Simulation summary

We ran vdW-DF2 on Hg2Cd3STe4 (010) in P1 (6.7 Å slab) and found that its conduction band minimum below the vacuum level is 4.51 eV. When a sheet of PtSn2Se6 in C2/m (number of layers: 2) is calculated with DFT (LDA), the conduction band minimum below the vacuum level is 4.97 eV. We ran r2SCAN+D3(BJ) on the (11-20) surface of Mg2PbS3 in P-3m1 (7.6 Å film) and found that its conduction band minimum below the vacuum level is 3.07 eV. We ran DFT (r2SCAN) on Bi2SrO6 (10-11) in P63/mcm (6.6 Å slab) and found that its conduction band minimum below the vacuum level is 5.68 eV. We ran N12-SX on Na2RbH3 (010) in Immm (9.5 Å slab) and found that its conduction band minimum below the vacuum level is 0.95 eV. When a (100) film of Ba2SrS3 (about 11 Å thick ({110} on the underlying cubic axes)) is calculated with HISS, the conduction band minimum below the vacuum level is 1.57 eV. When MgSrSi (100) in Pnma (15.5 Å slab) is calculated with HSE12s, the conduction band minimum below the vacuum level is 4.18 eV. We ran HISS on the (101) surface of K2MnCl4Br2 in I4/mmm (11.3 Å film) and found that its conduction band minimum below the vacuum level is 5.95 eV. We ran MS0 on the (100) surface of MgAg2SiS4 in I-42m (13.7 Å film) and found that its conduction band minimum below the vacuum level is 4.72 eV. When MgSrH4 (010) in Cmc21 (19.9 Å slab) is calculated with sX-LDA, the conduction band minimum below the vacuum level is 2.11 eV. When a sheet of HfSn2SiO6 in R3 (1-layer-thick film) is calculated with rVV10, the conduction band minimum below the vacuum level is 2.04 eV. When Zn4MgO5 (010) in Immm (6.4 Å slab) is calculated with DFT (r2SCAN), the conduction band minimum below the vacuum level is 3.38 eV. As measured, Zn0.8Mg0.2O (P63mc) has an electron affinity of 3.7 eV (film, UPS and UV-vis Tauc gap). When the (11-20) surface of RbScTe2 in R-3m (10.6 Å film) is calculated with r2SCAN+D3(BJ)-ATM, the conduction band minimum below the vacuum level is 3.06 eV. We ran AM05 on the (010) surface of SnGeSeTe in R3m (6.3 Å film) and found that its conduction band minimum below the vacuum level is 4.01 eV. We ran HSE12s on the (010) surface of Li2ZrO3 in Cmmm (14.2 Å film) and found that its conduction band minimum below the vacuum level is 1.70 eV. When the (010) surface of Cd2HgSeTe2 in Cmc21 (11.7 Å film) is calculated with PBEsol+D3, the conduction band minimum below the vacuum level is 4.31 eV.